DFT results

Formula & Symmetry & System & Method & Remark & Result & experiment \\
\hline
MgIn$_{4}$Ga$_{4}$ & I4/mmm & neutral interstitial He (He$_{i}$), 27-atom simulation cell, with respect to the elemental phases & PBEsol & - & formation energy 2.32 eV & - \\
Al$_{8}$P$_{5}$Bi$_{2}$As & Pm & - & r²SCAN & - & volume 23.2 Å³ per atom & - \\
YCuSi$_{3}$ & P2/m & - & HSE06 & - & computed band gap 0.00 eV & - \\
Cs5F4Cl & C2/m & - & PBEsol & - & shear modulus (Hill average) 8.54 GPa; Young's modulus (Hill average) 22.25 GPa; Poisson's ratio (Hill average) 0.302; longitudinal speed of sound in a polycrystal 2.611 km/s; transverse speed of sound in a polycrystal 1.389 km/s & - \\
(10-10) HfMoSi surface & P-62m & 12.1 Å thick film & r2SCAN+SOC & - & computed band gap 0.00 eV & - \\
KSn2Se4 & P1 & - & PBEsol & - & computed widest gap near the Fermi level 1.163 eV; computed gap between filled and empty levels 1.163 eV & - \\
(11-20) LaMnSbO$_{6}$ surface & P312 & 7.7 Å thick film & PBEsol & - & net magnetic moment 0.33 μB per atom & - \\
Rb & - & (001)-oriented slab, thickness ~11 Å, In replacing the outermost Rb atoms & HSE06 & doubtful: this k-mesh is coarse for a metal & work function 2.06 eV & - \\
BaV$_{2}$F$_{6}$ & P-31m & - & HSE06 & not the ground state & computed band gap 3.06 eV & - \\
(11-20) MgTlO$_{6}$I surface & P312 & 7.8 Å thick film & r²SCAN & - & electron affinity 6.72 eV & - \\
LaIrAs$_{2}$ & R-3m & neutral Ir-site vacancy (VIr), periodic cell with 32 atoms & r²SCAN & - & mean outward shift of the defect site's first shell of neighbours 0.052 Å; largest shift of a host atom 0.182 Å & - \\
YAuO$_{2}$ & P6$_{3}$/mmc & Al dopant on an Y site (AlY), site fraction 1/8 & WC & - & computed widest gap near the Fermi level 1.815 eV; computed gap between filled and empty levels 1.815 eV & - \\
Pb$_{3}$Sn$_{2}$Se$_{5}$ & - & (010)-oriented slab, approximately 9 Å thick, {100} in cubic notation, with germanium replacing the outermost tin & PBEsol & - & ionization potential 4.49 eV & - \\
(11-20) RuCo$_{2}$Ni surface & P-6m2 & 3.8 Å thick film & PBEsol & - & surface energy 2.95 J/m² & - \\
BiNbO$_{4}$ & P-1 & Be dopant on a Bi site (BeBi) (6-fold site), site fraction 1/4 & PBEsol & doubtful & net spin moment of the cell 0.831 μB; largest spin moment on one atom 0.146 μB & - \\
Zr$_{5}$Cu$_{3}$ & P4/mmm & - & r²SCAN & - & lattice constant a 3.211 Å; lattice constant c 14.57 Å & - \\
Hf$_{2}$Ti$_{2}$CN$_{3}$ & P4/mmm & O dopant on a C site (OC), site fraction 1/4 & PBEsol & - & substitution energy -3.73 eV & - \\
BaSrAg$_{2}$Te$_{2}$F$_{2}$ & P4mm & S dopant on a F site (SF), site fraction 1/8 & PET-MAD-S 1.6 (machine-learned potential) & - & substitution energy 4.73 eV & - \\
BaPd$_{2}$Ga & P6$_{3}$/mmc & - & PBEsol & - & volume 22.9 Å³ per atom & - \\
rhombohedral InSe & - & - & r2SCAN0 & - & computed widest gap near the Fermi level 2.027 eV; computed gap between filled and empty levels 2.027 eV & band gap = 1.35 eV (at an unstated temperature, from exciton peaks in transmission) \\
Ba$_{2}$SnTe$_{3}$ & C2/c & - & HSE06 & - & computed band gap 2.28 eV & - \\
Au2Ag8Zn & C2/m & (001) surface, 12.3 Å film & r²SCAN & - & surface energy 1.11 J/m² & - \\
cubic Cu$_{3}$N & - & Cr dopant on a Cu site (CrCu), site fraction 1/24 & PBEsol & doubtful: the moment doesn't fit the electron count, so bands are partly filled on this k-mesh & net spin moment of the cell 3.936 μB; largest spin moment on one atom 2.665 μB & - \\
InSb$_{3}$Se$_{6}$ & P2$_{1}$/m & - & PBEsol & - & lowest optical phonon at the zone centre (negative if imaginary) 21.58 cm⁻¹ & - \\
La2YIn3Se6 & C2/m & - & r²SCAN & - & mean distance from Y to its 6 nearest neighbours 2.896 Å; mean distance from La to its 6 nearest neighbours 3.016 Å & - \\
Ti$_{4}$Co & I4/m & Fe dopant on a Co site (FeCo), site fraction 1/5 & HSE06 & - & density of states within about 0.4 eV of the Fermi level 0.844 states/eV per atom & - \\
(101) La$_{4}$YSn$_{3}$ surface & I4/mcm & 8.3 Å thick film & HISS & - & work function 3.16 eV & - \\
In$_{7}$Te$_{10}$ & R32 & - & TM & - & computed widest gap near the Fermi level 1.240 eV; computed gap between filled and empty levels 1.240 eV & - \\
(010) Sr$_{2}$SiO$_{4}$ surface & Fddd & 7.6 Å thick film & HSE06 & - & computed smallest direct gap 3.573 eV & - \\
La$_{6}$In$_{2}$Au$_{10}$Ag$_{3}$Ga$_{9}$ & P2 & widely separated impurity pair & HSE03 & - & density of states within about 0.4 eV of the Fermi level 0.446 states/eV per atom & - \\
Na$_{2}$HgBr$_{4}$ & Cmmm & neutral Hg-site vacancy (VHg), periodic cell with 28 atoms & HSE06 & - & computed widest gap near the Fermi level 2.466 eV; computed gap between filled and empty levels 0.409 eV; net spin moment of the cell 2 μB; largest spin moment on one atom 0.203 μB & - \\
NaTl$_{2}$BiI$_{6}$ & R3 & - & PET-OMat-S (machine-learned potential) & - & bulk modulus 11 GPa & - \\